DFT results

MgCu2SiS4 (space group Pmn21), Br substituting for S (site 2 of 3), 1 in 16 / HSE / computed maximum gap around the Fermi energy: 1.381 eV / computed HOMO-LUMO gap: 1.381 eV / total spin magnetic moment of the cell: 1 μ_B / largest local magnetic moment (spin contribution): 0.275 μ_B [measured: undoped MgCu2SiS4 (Pmn21): band gap 3.2 eV (powder, UV/Vis/NIR diffuse reflectance)]
Cd3HgZn2Te6 (space group P1) / GGA-PBEsol / computed maximum gap around the Fermi energy: 0.454 eV / computed HOMO-LUMO gap: 0.454 eV
ordered W0.25Mo0.75Se2 (space group Imm2) / HSE / computed maximum gap around the Fermi energy: 1.419 eV / computed HOMO-LUMO gap: 1.419 eV
Ba3SiO5 (space group I4/mcm), Ge_O center (next to 6 Ba), 1/20 substitution / HSE (remark: doubtful: the run may have ended in a false, metastable or unconverged electronic or spin state) / computed maximum gap around the Fermi energy: 1.542 eV / computed HOMO-LUMO gap: 0.000 eV
NaBiF6 (space group R-3), F_i⁰ center, 32 atoms per supercell / DFT-LDA (remark: doubtful) / computed maximum gap around the Fermi energy: 1.291 eV
Ga2S2Te (space group I41md), In_Ga center, 1/12 substitution / DSH / computed maximum gap around the Fermi energy: 3.465 eV / computed HOMO-LUMO gap: 3.465 eV
Cs2Li2ZrSe4 (space group C222), S_Se center, 1/16 substitution / B3LYP / computed maximum gap around the Fermi energy: 3.885 eV / computed HOMO-LUMO gap: 3.885 eV
Mg2Cd4Se3Te3 (space group Cm), Zn_Mg center (next to 3 Se and 1 Te), 1/6 substitution / HSE / computed maximum gap around the Fermi energy: 1.389 eV / computed HOMO-LUMO gap: 1.389 eV
RbSbTe2 (space group R-3m), As_Te center, 1/14 substitution / HSE / computed maximum gap around the Fermi energy: 1.111 eV / computed HOMO-LUMO gap: 0.000 eV
NiCl2 (space group P63mc), Te_Cl center (site 2 of 2), 1/16 substitution / HSE (remark: doubtful) / computed maximum gap around the Fermi energy: 1.223 eV [measured: undoped NiCl2 (R-3m): band gap 4.7 eV]
CdGa5Al5O16 (space group Cm), Sn_Ga center (site 3 of 4), 1/5 substitution / r²SCAN+D3(BJ) / computed maximum gap around the Fermi energy: 2.525 eV / computed HOMO-LUMO gap: 0.000 eV
ordered Mg0.25Cd0.5Zn0.25Te (space group Pmm2), Na_Mg center, 1/4 substitution / WC / computed maximum gap around the Fermi energy: 1.020 eV / computed HOMO-LUMO gap: 0.000 eV
ordered GaTe0.5Se0.375S0.125 (space group P1), Bi_Se center (site 2 of 3), 1/6 substitution / OFR2 / computed maximum gap around the Fermi energy: 0.300 eV / computed HOMO-LUMO gap: 0.000 eV
ordered Ga0.5Al0.5BAs2 (space group Amm2), Pb_Ga center, 1/4 substitution / HSE / computed maximum gap around the Fermi energy: 0.479 eV / computed HOMO-LUMO gap: 0.000 eV
VBr2 (space group P-3m1), v_Br⁰ center, 27 atoms per supercell / r²SCAN+rVV10 (remark: not the ground state) / computed maximum gap around the Fermi energy: 1.523 eV / computed HOMO-LUMO gap: 1.523 eV
Gd5V2O12 (space group C2) / HSE (remark: doubtful) / computed maximum gap around the Fermi energy: 2.316 eV
MgAl2O4 (space group Cmcm), Pb_Mg center, 1/6 substitution / DFT-LDA / computed maximum gap around the Fermi energy: 3.160 eV / computed HOMO-LUMO gap: 3.160 eV
Ag2GaBSe4 (space group I-4) / GGA-PBEsol / computed maximum gap around the Fermi energy: 0.820 eV / computed HOMO-LUMO gap: 0.820 eV
trirutile MgTa2O6, Zr_Ta center, 1/8 substitution / HSE / computed maximum gap around the Fermi energy: 4.348 eV / computed HOMO-LUMO gap: 0.000 eV [measured: MgTa2O6 (P42/mnm): optical gap 4.28 eV (at an unstated temperature, from the absorption edge in transmission, on a single crystal)]
NaLiSeO4 (space group I-4) / PBEsol0 / computed maximum gap around the Fermi energy: 6.867 eV / computed HOMO-LUMO gap: 6.867 eV
PdSnSe4, 2D sheet / HISS / computed maximum gap around the Fermi energy: 1.413 eV / computed HOMO-LUMO gap: 1.413 eV
cubic BaSnO3 (space group Pm-3m) / HSEsol / computed maximum gap around the Fermi energy: 2.408 eV / computed HOMO-LUMO gap: 2.408 eV [measured: band gap 3.17 eV (cubic perovskite, single crystal, 5 K, optical absorption)]
zircon-type HfSiO4, W_Si center, 1/8 substitution / HSE / computed maximum gap around the Fermi energy: 3.432 eV / computed HOMO-LUMO gap: 2.290 eV / total spin magnetic moment of the cell: 2 μ_B [measured: undoped HfSiO4 (amorphous): band gap 6.0 eV]
Cs2LiMnO4 (space group Cmc21) / HSE / computed maximum gap around the Fermi energy: 3.690 eV / computed HOMO-LUMO gap: 3.690 eV / largest local magnetic moment (spin contribution): 1.634 μ_B
ordered Ga0.5Al0.5As0.5Sb0.5 (space group Cm) / r²SCAN / computed maximum gap around the Fermi energy: 0.688 eV / computed HOMO-LUMO gap: 0.688 eV
Mo2VSe5Te, Nb_Mo center (next to 4 Se and 2 Te) in a sheet, 1/6 substitution / HSE / computed maximum gap around the Fermi energy: 0.631 eV / computed HOMO-LUMO gap: 0.631 eV / total spin magnetic moment of the cell: 2 μ_B / largest local magnetic moment (spin contribution): 1.296 μ_B
Cs2SeS2 (space group Cmc21), Cs_i⁰ center, 40 atoms per supercell / mBEEF / computed maximum gap around the Fermi energy: 1.574 eV / computed HOMO-LUMO gap: 0.000 eV
Na2CdGe2S6 (space group Cc) / r²SCAN / computed maximum gap around the Fermi energy: 2.800 eV / computed HOMO-LUMO gap: 2.800 eV
ordered CuBS0.5Se1.5 (space group C2), Zn_Cu center, 1/8 substitution / r²SCAN+D4 / computed maximum gap around the Fermi energy: 1.497 eV / computed HOMO-LUMO gap: 0.000 eV
CrZnSF5 (space group P1), Al_Zn center (4-fold site), 1/4 substitution / DD-r²SCANH / computed maximum gap around the Fermi energy: 3.692 eV / computed HOMO-LUMO gap: 3.692 eV / total spin magnetic moment of the cell: 11 μ_B / largest local magnetic moment (spin contribution): 2.593 μ_B
MgC2 (space group P42/mnm), Cd_Mg center, 1/16 substitution / HSE / computed maximum gap around the Fermi energy: 3.479 eV / computed HOMO-LUMO gap: 3.479 eV
Sr2CaWN4 (space group Pmn21), neutral N vacancy (site 1 of 3), 32-atom cell / HISS / computed maximum gap around the Fermi energy: 1.642 eV / computed HOMO-LUMO gap: 1.094 eV / total spin magnetic moment of the cell: 1 μ_B